When Ca2P2O7 (P21/c) is calculated with DFT (r2SCAN), the static permittivity is 8.3. When it is measured, the static permittivity is 7.8 (α, ceramic, microwave frequency).
We ran DFT (r2SCAN) on RbZr2(PO4)3 (R-3c) and found that its static permittivity is 9.6.
When post-perovskite magnesium metagermanate is calculated with DFT (r2SCAN), the static permittivity is 20.5. As measured, MgGeO3 (Pbca) has a static permittivity of 6.8 (polycrystal, microwave dielectric measurement).
We ran DFT (r2SCAN) on LiPb₂B₅O₁₀ (P2₁/m, monoclinic) and found that its static permittivity is 23.1.
We ran r2SCAN and r2SCAN+rVV10 on ordered W₀.₅Mo₀.₅Te₂ (Cmm2, orthorhombic) and found that its static permittivity is 15.2.
When KCu₃Te₂ (C2/m, monoclinic) is calculated with DFT (r2SCAN), the static permittivity is 14.0.
When Ca₃Sb₂ (calcium antimonide) (Pnma, orthorhombic) is calculated with r2SCAN and r2SCAN+rVV10, the static permittivity is 16.5.
We ran DFT (r2SCAN) on Na₂BaSi₂O₆ (P2₁, monoclinic) and found that its static permittivity is 8.2.
When Li₄As₂O₇ (lithium pyroarsenate) (P-1, triclinic) is calculated with DFT (r2SCAN), the static permittivity is 5.5.
When LiVP₂O₇ (lithium vanadium pyrophosphate) (P2₁, monoclinic) is calculated with r2SCAN+U and HSE06, the static permittivity is 6.6.
We ran r2SCAN+rVV10 and HSE06 on KCeSiS₄ (P2₁, monoclinic) and found that its static permittivity is 10.3.
We ran r2SCAN and r2SCAN+rVV10 on K₂Se₂ (potassium diselenide) (P-62m, hexagonal) and found that its static permittivity is 5.5.